First-principles data

Task: estimate the r2SCAN+SOC result for Ta<sub>3</sub>WIr<sub>4</sub> (Pmmm, #47).
Answer: average DOS within approximately ±0.4 eV of the Fermi level 0.618 states/eV per atom

Q: What does HISS+SOC give for the (100) surface of Sr2SbBr (I41/amd) (9.7 Å film)?
A: The conduction band minimum below the vacuum level is 2.05 eV.

Q: What does SG4 give for the ZrTaC (110) surface (C2/m, #12) (12.1 Å film) (remark: doubtful: it includes the strain energy of another functional's geometry)?
A: The surface energy per unit area is 2.98 J/m².

Q: What does LDA give for the CaAg<sub>2</sub>ZnF<sub>8</sub> (010) surface (C2/m, #12) (6.9 Å film) (remark: doubtful: the gap is so narrow that the bands may be crossed or inverted)?
A: The calculated band-gap energy is 0.06 eV.

Task: estimate the r2SCAN+SOC result for the (010) surface of Y7Pd2S2 (Imm2) (22.3 Å film).
Answer: vacuum work function 3.63 eV

Task: estimate the HSE result for ZnPbSe<sub>2</sub> (P4/mmm, #123).
Answer: calculated band-gap energy 0.00 eV

Task: estimate the LDA result for TiMnS<sub>4</sub> (P2/m, #10).
Answer: average DOS within approximately ±0.4 eV of the Fermi level 0.371 states/eV per atom, spin polarisation of the electronic states near the Fermi level -19.66 % and maximum local spin moment 2.661 μB

Q: What does HSE give for a (110) surface slab of RuPdGa<sub>2</sub> (about 9 Å thick, with Al for the outermost Ga)?
A: The average DOS within approximately ±0.2 eV of the Fermi level is 0.284 states/eV per atom.

Q: What does TM give for the Ba<sub>4</sub>PbAt<sub>4</sub> (110) surface (C2/m, #12) (9.6 Å film)?
A: The conduction band minimum below the vacuum level is 2.45 eV.

Task: estimate the N12-SX result for the CsHgTlCl<sub>6</sub> (11-20) surface (P312, #149) (13.7 Å film).
Answer: conduction band minimum below the vacuum level 4.49 eV

Task: estimate the r²SCAN result for Ag4Cu3 (I4mm).
Answer: formation energy from the elements 0.08 eV per atom

Q: What does r²SCAN give for Si substituting for Sb in Zr5RuSb3 (P63/mcm) (1 in 12)?
A: The substitution energy is -0.04 eV.

Q: What does HSEsol give for a two-dimensional structure of InAlSe<sub>3</sub> (remark: doubtful)?
A: The ionisation energy is 6.81 eV.

Q: What does optPBE-vdW give for a neutral O vacancy (next to 2 Bi) in Ba4FeBi3O12 (Im-3m) (40-atom cell) (remark: doubtful)?
A: The spin polarisation of the electronic states near the Fermi level is -27.53 % and the net spin magnetic moment per cell is 7.876 μB.

Q: What does HISS give for Al<sub>6</sub>N<sub>5</sub>As (R3, #146)?
A: The calculated widest band gap in the vicinity of the Fermi level is 3.970 eV and the calculated energy of the lowest unoccupied state relative to the highest occupied state is 3.970 eV.

Q: What does r²SCAN give for the (110) surface of Pt5NiCu4 (P4/mmm) (3.8 Å film)?
A: The magnetic moment per atom is 0.26 μB per atom.

Task: estimate the MACE-MPA-0 (machine-learned potential) result for Pd<sub>2</sub>NiTe<sub>2</sub> (Ibam, #72).
Answer: formation energy from the elements -0.34 eV per atom

Task: estimate the HSE result for K<sub>2</sub>IrBr<sub>6</sub> (Fm-3m, #225).
Answer: average DOS within approximately ±0.4 eV of the Fermi level 0.746 states/eV per atom

Q: What does GGA-PBEsol give for Y2GaTe (R-3m)?
A: The average DOS within approximately ±0.2 eV of the Fermi level is 0.411 states/eV per atom, the Fermi-surface average of v<sub>F</sub> is 5.245 10⁵ m/s, the Hill-averaged shear modulus G<sub>H</sub> is 30.40 GPa, the Young's modulus E in the Hill approximation is 78.84 GPa, the elastic modulus C<sub>11</sub> is 100.2 GPa and the elastic modulus C<sub>12</sub> is 36.16 GPa.

Task: estimate the GGA-PBEsol result for a neutral Zr<sub>Ag</sub> center (12-fold site) in ZrAg<sub>2</sub>In (P4mm, #99) (32-atom cell).
Answer: average DOS within approximately ±0.4 eV of the Fermi level 0.624 states/eV per atom

Q: What does r2SCAN+SOC give for WMo<sub>9</sub>Ge<sub>4</sub>Si<sub>2</sub> (P1, #1)?
A: The average DOS within approximately ±0.4 eV of the Fermi level is 0.603 states/eV per atom.

Q: What does r²SCAN give for Al substituting for Hg (next to 1 S and 3 Se) in CdHgSSe (P3m1) (12.5% Al)?
A: The lattice constant a is 4.254 Å, the unit cell dimension c is 13.92 Å, the average nearest-neighbor distance at the 4-coordinate dopant site is 2.398 Å and the relative change in volume per atom is -0.581 %.

Task: estimate the HSE06+D3 result for Bi<sub>2</sub>Se<sub>2</sub>Te (R3m, #160).
Answer: volume 30.7 Å³ per atom
Experimentally, Bi2Se2Te (R-3m) has a volume of 29.43 Å³/atom (diffraction).

Task: estimate the HSE result for Sn2HgS3 (I4/mmm).
Answer: calculated band-gap energy 0.00 eV

Q: What does r²SCAN give for a neutral O<sub>i</sub> center in Mg<sub>7</sub>Au (Fm-3m, #225) (64-atom cell) (remark: doubtful)?
A: The average DOS within approximately ±0.4 eV of the Fermi level is 0.424 states/eV per atom.

Q: What does r2SCAN+D3(BJ) give for 1T-PtS<sub>2</sub> (P-3m1, #164)?
A: The volume is 18.5 Å³ per atom.
Measurements on it find a volume of 18.26 Å³/atom (diffraction).

Task: estimate the MACE-MPA-0 (machine-learned potential) result for Sc6SnPbS (P3m1).
Answer: Hill-averaged shear modulus G<sub>H</sub> 31.09 GPa, Young's modulus E in the Hill approximation 80.67 GPa, maximum zone-centre vibrational frequency of the computational cell 363.3 1/cm, mixing enthalpy with respect to P-3m1 Sc<sub>6</sub>Sn<sub>2</sub>S and P-3m1 Sc<sub>6</sub>Pb<sub>2</sub>S 1.086 meV atom⁻¹, Poisson's ratio (Voigt–Reuss–Hill average) 0.297 and v<sub>L</sub> (polycrystal) 4.589 km/s

Task: estimate the GGA-PBEsol result for Cs<sub>2</sub>ZnP<sub>2</sub>Se<sub>6</sub> (P-1, #2).
Answer: lattice constant a 7.633 Å, unit-cell edge length b 7.712 Å and unit cell dimension c 12.54 Å

Q: What does PET-OMat-S (machine-learned potential) give for LaAlWO<sub>6</sub> (P312, #149)?
A: The elastic modulus C<sub>44</sub> is 47.59 GPa, the Poisson's ratio (Voigt–Reuss–Hill average) is 0.326, the v<sub>L</sub> (polycrystal) is 5.833 km/s, the S-wave velocity of the polycrystalline material is 2.961 km/s and the Debye temperature from elastic wave velocities is 418.1 K.

Task: estimate the MS-PBEl result for the (100) surface of Pb4SnSSe4 (C2/m) (12.3 Å film).
Answer: conduction band minimum below the vacuum level 3.68 eV

Task: estimate the r²SCAN result for B substituting for C (site 1 of 2) in V4GaC3 (P63/mmc) (5.56% B).
Answer: lattice constant a 2.918 Å, unit cell dimension c 22.48 Å, average nearest-neighbor distance at the 6-coordinate dopant site 2.117 Å and relative change in volume per atom 0.256 %

Task: estimate the rev-vdW-DF2 result for Al<sub>2</sub>B<sub>4</sub>N<sub>5</sub>P (R3, #146).
Answer: average electron effective mass 0.72 m_e